DFT results

HfSnTe4 (I-4) by DFT-PBEsol → computed minimum direct band gap 0.532 eV
thortveitite-type indium germanate (C2/m), +0.5% uniaxial strain parallel to [001] by DFT-PBEsol → cell volume per atom 13.0 A^3/atom [measured: unstrained In2Ge2O7 (C2/m): volume 12.73 Å³/atom (300 K, diffraction)]
SnSi$_{2}$O$_{6}$ (C222) by DFT-PBEsol → longest O–X distance (X = first-shell neighbor) 1.622 angstrom
ZrSn3S8, sheet by WC → ionization energy 6.81 eV
CoAl$_{2}$ (I4/mmm) by DFT-PBEsol → formation energy -0.33 eV/atom
MgCdZn$_{4}$O$_{6}$ (P3m1), +1.5% uniaxial strain parallel to [1$\bar{1}$00] by mBJ → orientationally averaged effective hole mass (harmonic average) 1.396 m₀
NbTi$_{3}$Si$_{4}$ (Pmmm), under biaxial strain of +1.5% in the (100) plane by DFT (LDA) → cell volume per atom 14.5 A^3/atom
ordered InAs$_{0.5}$Sb$_{0.5}$ (P3m1) by DFT-PBE → formation energy -0.16 eV/atom
GaAlTe2, sheet, -0.8% biaxial strain in its plane by DFT (r2SCAN) (remark: doubtful) → conduction band minimum below the vacuum level 3.53 eV
Ba$_{2}$SnTiO$_{6}$ (Amm2), +1.5% uniaxial strain parallel to [001] by DFT-PBE → CBM effective mass 0.46 m₀
Cu$_{2}$AsCl (P3m1) by SCAN → density of states N(E) averaged over approximately E$_{F}$ ± 0.2 eV 0.356 states/eV per atom, Fermi-surface average of v$_{F}$ 5.148 10⁵ m/s
Fe$_{3}$Co$_{4}$Ni$_{5}$ (P2/m) by MACE-MPA-0 (machine-learned potential) → lowest zone-centre optic mode frequency (negative when imaginary) 102.9 cm^-1
ordered W$_{0.5}$Mo$_{0.5}$O$_{2}$, 2D sheet by LAK (remark: doubtful: it includes the strain energy of another functional's geometry) → formation energy -2.01 eV/atom
TaTi$_{3}$Si$_{4}$ (Pmmm) by DFT-PBE → lattice parameter along the a axis 3.594 angstrom, lattice parameter b 4.403 angstrom, length of lattice vector c 7.569 angstrom, mass per unit volume 6.057 g/cc, mean nearest-neighbour distance 2.603 angstrom, minimum distance from Ti to its nearest neighbors 2.584 angstrom
HfZrVN3 (Imm2) by SevenNet-l3i5 (machine-learned potential) → bulk modulus 251 GPa
KSn₂AsBr₂ (P6̄m2), under +3.6% shear between [0001] and [112̄0] by PET-MAD-S 1.6 (machine-learned potential) (remark: without LO-TO splitting) → ω$_{max}$(Γ) 190 cm^-1